Simulation summary

PBE0 gives a neutral La monovacancy in La1 Rb1 S2 in R-3m (28-atom cell) a calculated largest gap near EF of 2.361 eV, a calculated highest occupied to lowest unoccupied eigenvalue gap of 1.710 eV, a net μ_spin per cell of 3 μB and a maximum site-projected spin moment of 0.342 μB. Measurements on La1 Rb1 S2 (R-3m) find a band gap of 3.84 eV (doped, band edge in photoluminescence excitation).
GGA-PBE gives a 2D slab of Cl2 Cu2 P2 W1 a calculated largest gap near EF of 0.845 eV and a calculated highest occupied to lowest unoccupied eigenvalue gap of 0.845 eV.
HSE03 gives Al1 N1 in F-43m a calculated largest gap near EF of 4.306 eV and a calculated highest occupied to lowest unoccupied eigenvalue gap of 4.306 eV. Measurements on it find a band gap of 5.34 eV (zincblende).
HSE06@PBE predicts that a neutral Ge antisite on the Sn site in Ge1 S1 Sn1 Te1 in R3m (28-atom cell) has a calculated largest gap near EF of 0.679 eV and a calculated highest occupied to lowest unoccupied eigenvalue gap of 0.679 eV.
LDA gives neutral interstitial Ga in CuPt-ordered Ga2PAs (28-atom cell) a calculated largest gap near EF of 0.446 eV and a calculated highest occupied to lowest unoccupied eigenvalue gap of 0.000 eV. Experimentally, undoped GaP0.5As0.5 (alloy, F-43m) has a band gap of 2.05 eV.
LDA predicts that neutral interstitial Li in Li8 O6 Pb1 in R-3 (30-atom cell) has a calculated largest gap near EF of 2.396 eV and a calculated highest occupied to lowest unoccupied eigenvalue gap of 0.000 eV.
GGA-PBE predicts that Ga substituting for In in ZnInAlS4 in R3m (1 in 4) (remark: doubtful) has a calculated largest gap near EF of 1.255 eV.
GGA-PBE predicts that Ba2 Co1 H6 O6 in P2_1/c has a calculated largest gap near EF of 0.709 eV.
PBEsol+U predicts that an In-for-Ti substitution in O2 Ti1 in I4_1/amd (under +2.4% of biaxial strain in the (001) plane, 1 in 8) has a calculated largest gap near EF of 3.639 eV and a calculated highest occupied to lowest unoccupied eigenvalue gap of 0.000 eV. Measurements on undoped O2 Ti1 (phase not stated) find a band gap of 3.04 eV.
rev-vdW-DF2 predicts that Cl substituting for Se in WMoSeTe3 in P3m1 (1 in 4) has a calculated largest gap near EF of 0.469 eV and a calculated highest occupied to lowest unoccupied eigenvalue gap of 0.000 eV.
GGA-PBEsol predicts that a neutral Li monovacancy (site 2 of 2) in Br8 Cd1 Li3 Na3 in C2/m (30-atom cell) has a calculated largest gap near EF of 3.288 eV and a calculated highest occupied to lowest unoccupied eigenvalue gap of 0.000 eV.
PBEsol+D3 predicts that a sheet of InGa2Al3Te6 has a calculated largest gap near EF of 1.683 eV and a calculated highest occupied to lowest unoccupied eigenvalue gap of 1.683 eV.
GGA-PBE gives In1 N6 Sc2 Y3 in P3m1 a calculated largest gap near EF of 0.473 eV and a calculated highest occupied to lowest unoccupied eigenvalue gap of 0.473 eV.
GGA-PBE predicts that a neutral N monovacancy (site 3 of 4) in Ge3 N8 Si3 in Imm2 (28-atom cell) has a calculated largest gap near EF of 0.742 eV and a calculated highest occupied to lowest unoccupied eigenvalue gap of 0.000 eV.
r²SCAN predicts that a neutral Se monovacancy (next to 4 Cd) in Cd4 Mg1 Se3 Te2 in Cm (30-atom cell) has a calculated largest gap near EF of 1.694 eV and a calculated highest occupied to lowest unoccupied eigenvalue gap of 1.694 eV.
r2SCAN+rVV10 gives a neutral S monovacancy (site 3 of 4) in Ge3 S8 Si1 in C2 (24-atom cell) a calculated largest gap near EF of 1.397 eV and a calculated highest occupied to lowest unoccupied eigenvalue gap of 1.397 eV.
LDA gives a neutral Al interstitial in InAl2P3 in I-4m2 (30-atom cell) a calculated largest gap near EF of 1.139 eV and a calculated highest occupied to lowest unoccupied eigenvalue gap of 0.000 eV.
LDA gives a Si-for-Al substitution in Al1 Ga3 N4 in P-43m (1 in 4) a calculated largest gap near EF of 2.474 eV and a calculated highest occupied to lowest unoccupied eigenvalue gap of 0.000 eV. Experimentally, Al0.25Ga0.75N (alloy, amorphous) has an optical gap of 4.1 eV (film, from transmission cutoff near 300 nm, UV-visible transmission).
HSE06 predicts that ScGeBiTe4 in R3m has a calculated largest gap near EF of 1.120 eV and a calculated highest occupied to lowest unoccupied eigenvalue gap of 1.120 eV.
PBE+D3 gives a Sn-for-Al substitution (site 2 of 2) in Al5 Ga2 In1 N8 in P-42m (1 in 10) a calculated largest gap near EF of 1.903 eV and a calculated highest occupied to lowest unoccupied eigenvalue gap of 0.000 eV.
HSE06 predicts that a S-for-N substitution (next to 3 Al and 1 In) in Al2 In3 N6 Sc1 in P3m1 (1 in 24) has a calculated largest gap near EF of 1.635 eV and a calculated highest occupied to lowest unoccupied eigenvalue gap of 0.000 eV.
LDA predicts that a Ga-for-Si substitution in willemite-II Si3N4 (1 in 12) has a calculated largest gap near EF of 3.847 eV and a calculated highest occupied to lowest unoccupied eigenvalue gap of 0.000 eV. As measured, undoped Si3N4 (amorphous) has a band gap of 5.0 eV (stoichiometric).
GGA-PBEsol predicts that a neutral H interstitial in SiGe in Cm (32-atom cell) has a calculated largest gap near EF of 0.240 eV and a calculated highest occupied to lowest unoccupied eigenvalue gap of 0.000 eV. In the lab, Si0.5Ge0.5 (alloy, amorphous) shows an optical gap of 1.45 eV (film, hydrogenated a-Si,Ge:H, about 50 at.% Ge, glow discharge, Tauc plot).
PBEsol0 predicts that neutral interstitial Si in Ge1 N8 Si5 in Pm (28-atom cell) has a calculated largest gap near EF of 3.496 eV and a calculated highest occupied to lowest unoccupied eigenvalue gap of 0.118 eV.
r²SCAN predicts that Zr3GeO8 in I-42m has a calculated largest gap near EF of 4.542 eV and a calculated highest occupied to lowest unoccupied eigenvalue gap of 4.542 eV.
r²SCAN gives elpasolite (K2NaAlF6) a calculated largest gap near EF of 8.243 eV and a calculated highest occupied to lowest unoccupied eigenvalue gap of 8.243 eV.
r2SCANh gives Br3 Cs2 I1 Pt1 in Amm2 a calculated largest gap near EF of 2.611 eV and a calculated highest occupied to lowest unoccupied eigenvalue gap of 2.611 eV.
GFN1-xTB (tight binding) gives neutral interstitial H in Ge1 Si2 in Imm2 (30-atom cell) a calculated largest gap near EF of 0.373 eV and a calculated highest occupied to lowest unoccupied eigenvalue gap of 0.000 eV.
HSEsol gives a neutral Ti monovacancy in Hf1 O4 Ti1 in Pc (24-atom cell) a calculated largest gap near EF of 2.103 eV, a calculated highest occupied to lowest unoccupied eigenvalue gap of 0.884 eV, a net μ_spin per cell of 4 μB and a maximum site-projected spin moment of 0.762 μB. In experiments on Hf1 O4 Ti1 (orthorhombic, Pbcn), the optical gap is 3.42 eV (nanostructure, nanocrystalline sputtered film, allowed indirect transition, optical transmission).
GGA-PBE predicts that Ge1 Mg1 O6 Ti2 in R3 has a calculated largest gap near EF of 1.762 eV and a calculated highest occupied to lowest unoccupied eigenvalue gap of 1.762 eV.
HSE06@PBE gives a neutral O vacancy (site 1 of 6) in Hf3ZrO8 in Amm2 (24-atom cell) a calculated largest gap near EF of 3.676 eV and a calculated highest occupied to lowest unoccupied eigenvalue gap of 2.245 eV.
GGA-PBE gives an Ag-for-Si substitution in Ge1 O4 Si1 in P2_1/c (1 in 6) a calculated largest gap near EF of 2.042 eV and a calculated highest occupied to lowest unoccupied eigenvalue gap of 0.331 eV.